Benchmark for C6H2Br2N2O (P212121)

Volume: calculated: HSE06+D3 14.78 Å³/atom; r²SCAN+rVV10 13.71 Å³/atom; r²SCAN+D3(BJ)-ATM 14.19 Å³/atom; rVV10 13.79 Å³/atom; r²SCAN+D3(BJ) 14.03 Å³/atom | lab: 13.87 Å³/atom (200 K, diffraction)